DFT results

Calculations on CaV(BO3)2 in P-1 with r2SCAN meta-GGA yield a shear modulus of 59 GPa and a Young's modulus (Y) of 153 GPa.
With r2SCAN meta-GGA, we obtain for FeRhIr in #38 a formation energy per atom of -0.10 eV per atom.
Calculations on BaHgPb in #186 with r2SCAN meta-GGA yield a V/N of 34.3 Å^3/atom.
Calculations on NiOs2Ir2 in I4/mmm with r2SCAN meta-GGA yield a bulk elastic modulus of 345 GPa.
Calculations on HfBeGa in #194 with r2SCAN meta-GGA yield a formation energy per atom of -0.47 eV per atom.
With DFT (PBE), we obtain for YSb(BO3)2 in #2 (spin-paired calculation) a calculated band gap of 3.92 eV.
Calculations on strontia (SrO) in #8 with HSE06 hybrid DFT yield a calculated band gap of 2.07 eV. As measured, SrO (NaCl type, Fm-3m) has a band gap of 6.0 eV (approximate).
Calculations on SrCrTeO6 in #5 (u: 7.5, double counting: following, kelvin: 600) with PBEsol+DMFT at 600 K with U = 7.5 eV yield a minimum of the magnetic-ion character at the VBM and at the CBM (DMFT, 0 if gapless or if the gap is set by a wide band) of 72 %.
Calculations on orthorhombic magnesium tin nitride with r2SCANh yield a formation energy per atom of -0.49 eV per atom.
Calculations on infinite-layer BaFeO2 (element: Fe) with PBEsol+U+V (U and V by linear response) yield a largest magnetic moment on any atom calculated with PBEsol+U+V of 3.35 μB.
With DFT (PBE), we obtain for YFe(BO3)2 in #148 a magnetic moment per atom of 0.00 μ_B/atom.
Calculations on HfClF3 in #14 with r2SCAN+rVV10 yield a magnetic moment per atom of 0.00 μ_B/atom.
With HSE06 hybrid DFT, we obtain for Cs3TlPoS in P-1 a calculated band gap of 2.15 eV.
Calculations on fcc Pr in Fm-3m with r2SCAN meta-GGA yield a formation energy per atom of 0.01 eV per atom.
Calculations on Ca2HfO4 in #14 with HSE06 hybrid DFT yield a calculated band gap of 6.02 eV.
With DFT (PBE), we obtain for BaB2S4 in #9 a V/N of 22.2 Å^3/atom. In experiments on BaB2S4 (Cc), the volume is 20.99 Å³/atom (diffraction).
Calculations on Cs2CoCrS4 in #5 with r2SCAN meta-GGA yield a crystal density of 3.55 g/cm3, a formation energy with respect to competing phases of -17 meV/atom and a cohesive energy of 3.74 eV per atom.
Calculations on KAuPb in P63/mmc with HSE06 hybrid DFT yield a calculated band gap of 0.00 eV.
Calculations on Li2BaSi6O14 in P2 with r2SCAN meta-GGA yield a magnetic moment per atom of 0.00 μ_B/atom.
Calculations on La2RuSn2 in #12 with r2SCAN meta-GGA yield a crystal density of 7.44 g/cm3, a formation energy with respect to competing phases of 76 meV/atom, a cohesive energy of 4.80 eV per atom and a Fermi-level density of states of 0.69 per eV per atom.
With r2SCAN meta-GGA, we obtain for Ta3Co2SiC in #227 a crystal density of 13.00 g/cm3, a formation energy with respect to competing phases of 15 meV/atom, a cohesive energy of 7.09 eV per atom and a Fermi-level density of states of 0.49 per eV per atom.
Calculations on AgBa2IO6 in #87 with HSE06 hybrid DFT yield a calculated band gap of 1.88 eV.
Calculations on ferrous oxide (FeO) in #71 with r2SCAN+U yield a formation energy per atom of -1.41 eV per atom. When FeO (Fm-3m) is measured, the formation enthalpy is -272 kJ/mol (powder, tabulated thermochemical value).
Calculations on Sr3SiO5 in P4/ncc (no spin) with r2SCAN meta-GGA yield a crystal density of 4.72 g/cm3 and a cohesive energy of 5.91 eV per atom.